Formula  Symmetry  System  Method  Remark  Result  measured
MgZn$_2$Se$_2$Te  Cm  -  HSE06 hybrid DFT  -  cell volume per atom 26.1 A^3/atom  -
PtNiGe$_2$  P2$_1$/m  (010) slab, d$_{slab}$ = 3.6 Å  HSE06 hybrid DFT  doubtful  electronic density of states near the Fermi level (within about 0.2 eV) 0.281 states/eV per atom  -
Mn$_3$Ge  P6$_3$/mmc  -  r2SCAN meta-GGA  -  electronic density of states near the Fermi level (within about 0.4 eV) 0.696 states/eV per atom; spin polarisation near the Fermi level -28.39 %; highest spin moment of any atom 3.549 μB  ordered moment 2.5 μB (for Mn, roughly, at 100 K, by neutron diffraction, on a powder)
BaScAu  P4/nmm  Hf at the Sc position, 1 of 8 replaced  r2SCAN meta-GGA  -  ΔE$_{sub}$ 0.63 eV  -
RbGdO$_2$  R$\bar{3}$m  N at the O position, 1 of 14 replaced  GGA-PBEsol  doubtful  total spin moment per cell 48 μB; highest spin moment of any atom 6.856 μB  -
Sc$_3$RuPt$_2$  P$\bar{3}$m1  (10$\bar{1}$0) slab, d$_{slab}$ = 7.9 Å  PET-OMAD-S (machine-learned potential)  -  surface energy γ 1.72 J/m^2  -
TiTaCo$_2$  P4/mmm  (110) slab, d$_{slab}$ = 4.0 Å  MS0  -  WF 4.17 eV  -
Co$_6$HfZr$_2$Si$_6$  I4/mmm  Bi at the Si position (site 1 of 3), 4.17% Bi doping  vdW-DF-cx  -  electronic density of states near the Fermi level (within about 0.4 eV) 0.614 states/eV per atom  -